We ran PBE+U on TbGd4Ag2Sb (I4/mcm) and found that its unit-cell parameter a is 8.191 Å and its cell length c is 13.27 Å.
We ran PBEsol on ordered Ni2Ge0.5Si0.5 (Pmn21) (+2% uniaxial deformation along [010]) and found that its unit-cell parameter a is 3.715 Å, its b-axis length is 5.096 Å, its cell length c is 7.055 Å, its calculated density is 8.342 g cm⁻³, its average nearest-neighbour interatomic distance is 2.323 Å and its min. Ge–1NN distance is 2.314 Å.
When Mn3NiCu2Al6 (P2/m) (pressurized to 1.5 GPa) is calculated with PBE, the unit-cell parameter a is 7.157 Å, the b-axis length is 2.789 Å, the cell length c is 8.380 Å, the calculated density is 5.525 g cm⁻³, the average nearest-neighbour interatomic distance is 2.548 Å and the min. Cu–1NN distance is 2.573 Å.
When Fe6PtNi (P4/mmm) (under biaxial strain of -0.75% in the (110) plane) is calculated with PBEsol, the unit-cell parameter a is 3.913 Å, the cell length c is 6.138 Å, the calculated density is 10.41 g cm⁻³, the average nearest-neighbour interatomic distance is 2.463 Å, the min. Ni–1NN distance is 2.439 Å and the longest Ni–neighbour distance in the first coordination sphere is 2.439 Å.
When Ga3P2N (Cc) (-0.8% uniaxial deformation along [010]) is calculated with PBE, the unit-cell parameter a is 6.356 Å, the b-axis length is 10.93 Å, the cell length c is 6.311 Å, the calculated density is 4.569 g cm⁻³, the average nearest-neighbour interatomic distance is 2.120 Å and the min. P–1NN distance is 2.342 Å.
When Sr3ZrHf2O9 (P4/mmm) (under biaxial strain of +3% in the (001) plane) is calculated with PBEsol, the unit-cell parameter a is 4.237 Å, the cell length c is 12.20 Å, the calculated density is 6.482 g cm⁻³, the average nearest-neighbour interatomic distance is 2.247 Å, the min. O–1NN distance is 2.029 Å and the longest O–neighbour distance in the first coordination sphere is 2.119 Å.
When Cd2AsCl (P3m1) (-2% uniaxial strain along [0001]) is calculated with PBEsol, the unit-cell parameter a is 4.449 Å, the cell length c is 6.622 Å, the calculated density is 4.904 g cm⁻³, the average nearest-neighbour interatomic distance is 2.602 Å, the min. Cd–1NN distance is 2.537 Å and the longest Cd–neighbour distance in the first coordination sphere is 2.764 Å.
We ran rVV10 on Ge2C3 (R-3m) (pressurized to 4.5 GPa) and found that its unit-cell parameter a is 2.874 Å, its cell length c is 46.62 Å, its calculated density is 5.415 g cm⁻³, its average nearest-neighbour interatomic distance is 1.781 Å, its min. Ge–1NN distance is 1.919 Å and its longest Ge–neighbour distance in the first coordination sphere is 2.528 Å.
When BiSbSeTe2 (Cm) (under biaxial strain of +1% in the (001) plane) is calculated with PBE+D3(BJ), the unit-cell parameter a is 20.12 Å, the b-axis length is 4.291 Å, the cell length c is 7.288 Å, the calculated density is 7.096 g cm⁻³, the average nearest-neighbour interatomic distance is 2.935 Å and the min. Se–1NN distance is 2.786 Å.
We ran PBEsol on WMoN2 (P3m1) (+0.75% uniaxial strain along [0001]) and found that its unit-cell parameter a is 2.895 Å, its cell length c is 6.358 Å, its calculated density is 11.07 g cm⁻³, its average nearest-neighbour interatomic distance is 1.988 Å, its min. N–1NN distance is 1.977 Å and its longest N–neighbour distance in the first coordination sphere is 2.059 Å.
We ran PBE on RuPtGeSi (P21) (-1.5% biaxial strain in the (010) plane) and found that its unit-cell parameter a is 4.792 Å, its b-axis length is 4.925 Å, its cell length c is 4.818 Å, its calculated density is 11.59 g cm⁻³, its average nearest-neighbour interatomic distance is 2.516 Å and its min. Pt–1NN distance is 2.501 Å.
When IrPd3 (P-6m2) (pressurized to 4 GPa) is calculated with LDA, the unit-cell parameter a is 2.697 Å, the cell length c is 17.70 Å, the calculated density is 15.24 g cm⁻³, the average nearest-neighbour interatomic distance is 2.690 Å, the min. Pd–1NN distance is 2.683 Å and the longest Pd–neighbour distance in the first coordination sphere is 2.722 Å.
We ran PBEsol on ZnTlGaO4 (R3m) and found that its unit-cell parameter a is 3.385 Å, its cell length c is 25.98 Å, its calculated density is 7.799 g cm⁻³, its average nearest-neighbour interatomic distance is 1.999 Å, its min. Ga–1NN distance is 1.934 Å and its longest Ga–neighbour distance in the first coordination sphere is 1.961 Å.
When LaPb2TaO6 (P4/mmm) (pressurized to 12 GPa) is calculated with PBE, the unit-cell parameter a is 4.232 Å, the cell length c is 8.471 Å, the calculated density is 9.088 g cm⁻³, the average nearest-neighbour interatomic distance is 2.210 Å and the average distance from the La site to its 6 nearest neighbors is 2.190 Å.
When SnSi5 (Imm2) (at 1.5 GPa) is calculated with PBEsol, the unit-cell parameter a is 3.941 Å, the b-axis length is 11.82 Å, the cell length c is 5.593 Å, the calculated density is 3.302 g cm⁻³, the average nearest-neighbour interatomic distance is 2.372 Å and the min. Sn–1NN distance is 2.535 Å.
When Cs2Pb2Cl3Br3 (P-4m2) (under biaxial strain of -1% in the (001) plane) is calculated with PBEsol, the unit-cell parameter a is 5.691 Å, the cell length c is 11.53 Å, the calculated density is 4.564 g cm⁻³, the average nearest-neighbour interatomic distance is 3.071 Å, the min. Cs–1NN distance is 3.945 Å and the longest Cs–neighbour distance in the first coordination sphere is 4.158 Å.
We ran PBEsol on a sheet of BiSbTe3 and found that its unit-cell parameter a is 4.286 Å, its b-axis length is 7.454 Å, its average nearest-neighbour interatomic distance is 3.024 Å, its thickness between the outermost atoms is 7.466 Å, its min. Sb–1NN distance is 2.962 Å and its longest Sb–neighbour distance in the first coordination sphere is 3.177 Å.
We ran PBEsol on baddeleyite-type NbNO (P21/c) (under biaxial strain of +3% in the (001) plane) and found that its unit-cell parameter a is 5.102 Å, its b-axis length is 5.167 Å, its cell length c is 5.082 Å, its calculated density is 6.221 g cm⁻³, its average nearest-neighbour interatomic distance is 2.048 Å and its min. Nb–1NN distance is 2.038 Å. When NbNO (P21/c) is measured, a = 4.97, b = 5.033, c = 5.193 Å (298 K, X-ray diffraction, on the paper's own axes).
When Ir5Sn7 (I4mm) (under biaxial strain of -1.5% in the (001) plane) is calculated with PBE, the unit-cell parameter a is 8.535 Å, the cell length c is 6.634 Å, the calculated density is 12.31 g cm⁻³, the average nearest-neighbour interatomic distance is 2.653 Å, the min. Sn–1NN distance is 2.604 Å and the longest Sn–neighbour distance in the first coordination sphere is 3.317 Å.
We ran PBE on Pb2HgTe3 (Immm) and found that its unit-cell parameter a is 4.565 Å, its b-axis length is 6.454 Å, its cell length c is 13.48 Å, its calculated density is 8.340 g cm⁻³ and its average nearest-neighbour interatomic distance is 3.170 Å.
We ran PBEsol on LiMnAs (P4/nmm) and found that its unit-cell parameter a is 3.679 Å, its cell length c is 6.353 Å, its calculated density is 5.284 g cm⁻³, its average nearest-neighbour interatomic distance is 2.479 Å, its min. Li–1NN distance is 2.659 Å and its longest Li–neighbour distance in the first coordination sphere is 2.845 Å. As measured, LiMnAs (LiMnP type, P4/nmm) has a density of 4.02 g/cm³ (measured density).
When Mo4S3Se3Te2 (Pm) (under biaxial strain of -2% in the (001) plane) is calculated with PBE+D3(BJ), the unit-cell parameter a is 5.554 Å, the b-axis length is 3.217 Å, the cell length c is 12.88 Å, the calculated density is 7.016 g cm⁻³, the average nearest-neighbour interatomic distance is 2.474 Å and the min. Te–1NN distance is 2.695 Å.
We ran r2SCAN on FeSi-type CoSi and found that its unit-cell parameter a is 4.383 Å, its calculated density is 6.864 g cm⁻³ and its average nearest-neighbour interatomic distance is 2.294 Å. In the lab, it shows a = 4.444 Å (B20) and a density of 6.65 g/cm³ (cubic).
When Cu4In3GaO8 (P2/m) (pressurized to 12 GPa) is calculated with PBEsol, the unit-cell parameter a is 5.405 Å, the b-axis length is 3.103 Å, the cell length c is 11.46 Å, the calculated density is 6.882 g cm⁻³, the average nearest-neighbour interatomic distance is 1.869 Å and the min. Ga–1NN distance is 1.951 Å.
When Zr2TiNiSi4 (Pm) is calculated with PBE, the unit-cell parameter a is 5.192 Å, the b-axis length is 3.756 Å, the cell length c is 6.459 Å, the calculated density is 5.329 g cm⁻³, the average nearest-neighbour interatomic distance is 2.506 Å and the conventional unit cell angle β is 96.89 degrees.
We ran rev-vdW-DF2 on MnPTe3 (C2/m) and found that its unit-cell parameter a is 7.322 Å, its b-axis length is 11.15 Å, its cell length c is 6.861 Å, its calculated density is 5.938 g cm⁻³, its average nearest-neighbour interatomic distance is 2.493 Å and its conventional unit cell angle β is 110.6 degrees.
When TiMoN2 (P-6m2) (-1.2% uniaxial strain along [1-100]) is calculated with PBE, the unit-cell parameter a is 2.870 Å, the cell length c is 5.425 Å, the calculated density is 7.316 g cm⁻³, the average nearest-neighbour interatomic distance is 2.135 Å, the min. N–1NN distance is 2.129 Å and the longest N–neighbour distance in the first coordination sphere is 2.157 Å.
We ran PBE on Ga3AlN2As2 (P3m1) (pressurized to 2.5 GPa) and found that its unit-cell parameter a is 3.588 Å, its cell length c is 12.04 Å, its calculated density is 5.120 g cm⁻³, its average nearest-neighbour interatomic distance is 2.083 Å, its min. N–1NN distance is 1.883 Å and its longest N–neighbour distance in the first coordination sphere is 2.136 Å.
We ran PBEsol on a freestanding sheet of MnBiSbTe4 and found that its unit-cell parameter a is 4.216 Å, its average nearest-neighbour interatomic distance is 2.928 Å and its thickness between the outermost atoms is 10.65 Å.
We ran PBE on a sheet of PbI2 and found that its unit-cell parameter a is 4.666 Å, its average nearest-neighbour interatomic distance is 3.275 Å and its thickness between the outermost atoms is 3.724 Å.
We ran PBEsol on MoNbTi2O8 (C2/m) (pressurized to 8 GPa) and found that its unit-cell parameter a is 9.368 Å, its b-axis length is 5.767 Å, its cell length c is 4.670 Å, its calculated density is 5.432 g cm⁻³, its average nearest-neighbour interatomic distance is 1.945 Å and its min. Mo–1NN distance is 1.958 Å.
When a freestanding sheet of VPBr is calculated with PBEsol, the unit-cell parameter a is 3.270 Å, the average nearest-neighbour interatomic distance is 2.413 Å, the thickness between the outermost atoms is 3.118 Å, the min. P–1NN distance is 2.334 Å and the longest P–neighbour distance in the first coordination sphere is 2.334 Å.